DFT results

Formula  Symmetry  Case  Functional  Remark  Result  measured
orthorhombic MgCdCu4O6  Pmm2, No. 25  -  rMS-RPBEl  -  volume 11 A^3/atom  -
OsSi2  Fm-3m  -  SCAN  -  electronic density of states near the Fermi level (within about 0.2 eV) 0.637 states/eV per atom; Fermi velocity averaged over the Fermi surface 6.594 10⁵ m/s  -
monoclinic CsRbH4As2  Pm, No. 6  -  DFT-HSE06  -  calculated electronic band gap 2.4 eV  -
trigonal SrSnTeO6  P312, No. 149  -  PET-OMAD-S (machine-learned potential)  without LO-TO splitting  top zone-centre optical mode 651 cm-1  -
monoclinic MgHg3RhNi  C2/m, No. 12  under an applied pressure of 8 GPa  DFT-r2SCAN  -  a 5.726 Å; b-axis length 8.929 Å; lattice parameter c 5.110 Å; density ρ 11.74 g/cm^3; average nearest-neighbor distance 2.587 Å; min. Ni–1NN distance 2.555 Å  -
tetragonal AgLa2Y  I-4m2, No. 119  -  PET-MAD-S 1.6 (machine-learned potential)  -  formation energy per atom 0.0 eV atom⁻¹  -
monoclinic Ge2SO3  Cm, No. 8  -  r²SCAN+rVV10  -  mean nearest-neighbour (NN) distance of sulfur for a coordination number of 3 2.299 Å; mean nearest-neighbour (NN) distance of oxygen for a coordination number of 3 1.949 Å  -
trigonal SnGe3C2  P3m1, No. 156  (0001) plane strained biaxially by -1.6%  DFT-r2SCAN  -  electronic density of states near the Fermi level (within about 0.2 eV) 0.134 states/eV per atom; strain energy Es 6.449 meV/atom; average in-plane stress (tensile positive) -3.870 GPa  -
monoclinic AsSeCl  C2/m, No. 12  -  HSE06+D3(BJ)  -  calculated electronic band gap 1.5 eV  -
tetragonal Al2AgCu5  P4/mmm, No. 123  -  EAM (force field)  without LO-TO splitting  top zone-centre optical mode 279 cm-1  -
perovskite Ti3AlC  -  -  DFT-r2SCAN  -  max. Γ phonon freq. (computed cell) 694.5 cm-1; VRH Poisson's ratio 0.228; longitudinal sound velocity vl (polycrystalline) 8.543 km s⁻¹; S-wave velocity of the polycrystalline material 5.071 km s⁻¹; Debye temperature (elastic) 685.4 K  Poisson's ratio 0.25 (powder)
L12 Ni3Fe  -  (001) plane strained biaxially by +2.4%  optB88-vdW  -  volume 11 A^3/atom  unstrained Ni3Fe (Pm-3m): volume 11.14 Å³/atom (diffraction)
Li2TlP  Fm-3m  -  DFT (LDA)  -  calculated electronic band gap 0.0 eV  -
Ag2CdSnSeS3  Pm  -  DFT-HSE06  -  average electron effective mass 0.18 m_0  -
tetragonal Hf2SiPTe2  P-4m2, No. 115  -  HSE06+D3(BJ)  -  electronic density of states near the Fermi level (within about 0.2 eV) 0.177 states/eV per atom; G_VRH 52.63 GPa; VRH-averaged elastic modulus E 126.3 GPa; C11 192.5 GPa; C12 45.86 GPa; C13 38.81 GPa  -
trigonal AlSiCN  P3m1, No. 156  under an applied pressure of 2 GPa  GW (G0W0 from r²SCAN)  -  calculated direct gap Eg,dir 5.945 eV  -
La2O2Se  I4/mmm  +0.5% biaxial strain in the (001) plane  PET-OMat-S (machine-learned potential)  -  volume 21 A^3/atom  unstrained La2O2Se (P-3m1): volume 20.44 Å³/atom (diffraction)
monoclinic Cd2SnO4  C2/m, No. 12  -  EV93  -  calculated electronic band gap 0.9 eV  -
CoAuNi  I4mm  -  SCAN+rVV10  -  formation energy per atom 0.1 eV atom⁻¹  -
orthorhombic Cd3ZnSeTe3  Pmm2, No. 25  -  Stillinger-Weber (force field)  without LO-TO splitting  top zone-centre optical mode 261 cm-1  -
trigonal GaAlSb2  P3m1, No. 156  -  DFT-PBEsol  -  density ρ 4.878 g/cm^3; average nearest-neighbor distance 2.656 Å; a 4.330 Å; lattice parameter c 7.133 Å; mean bond length between the Sb site and its 4 nearest neighbours 2.659 Å  -
orthorhombic HgZn3S2Se2  Pmm2, No. 25  -  DFT-PBEsol  -  average electron effective mass 0.08 m_0  -
tetragonal Cd2SiTe4  I-42m, No. 121  -  DFT-PBEsol  doubtful  hole conductivity effective mass (directional harmonic mean) 0.511 m_0  -
rhombohedral AgCuCl6  R-3, No. 148  -  DFT (LDA)  without LO-TO splitting  top zone-centre optical mode 304 cm-1  -